HSE06@PBE run on InGaAlP3(11-20) surface (space group #156), 5.9 Å thick film finished: electron affinity = 4.71 eV
LDA run on Nb3C2I (space group #164), neutral Vac_C defect, 24 atoms/cell finished: density of states within about 0.4 eV of the Fermi level = 0.437 states/eV per atom
GGA-PBEsol run on MnPdTe2(11-20) surface (space group #164), 8.3 Å thick film finished: theoretical band gap = 0.00 eV
PBE+D3(BJ) run on MgZnO2 (space group R-3m), (10-10) surface, 3.5 Å film finished: theoretical smallest direct gap = 1.384 eV [measured: MgZnO2 (alloy, P63mc): band gap = 4.5 eV (film)]
PBE+D4 run on LiInAsCl(11-20) surface (space group #160), 6.3 Å thick film finished: electron affinity = 3.93 eV
GGA-PBEsol run on BaSc2HfO6 (space group #26) finished: formation energy = -3.41 eV per atom
GGA-PBEsol run on Au3CuIn2 (space group P4mm), (110) surface, 10.0 Å film finished: theoretical band gap = 0.00 eV
MACE-MPA-0 (machine-learned potential) run on Li4TaBiNb2O12 (space group #146) finished: bulk modulus = 99 GPa
GGA-PBE run on gamma-TiAl (space group P4/mmm), neutral Al vacancy, 32-atom cell finished: density of states within about 0.4 eV of the Fermi level = 0.935 states/eV per atom
LAK run on ordered AlAs0.4Sb0.6(100) surface (space group #119), 6.3 Å thick film finished: ionization potential = 5.05 eV
GGA-PBE run on ε-Au3In(100) surface, 9.4 Å thick film finished: work function = 4.79 eV
GGA-PBEsol run on VCrCl6, nanosheet finished: net magnetic moment = 0.62 μB per atom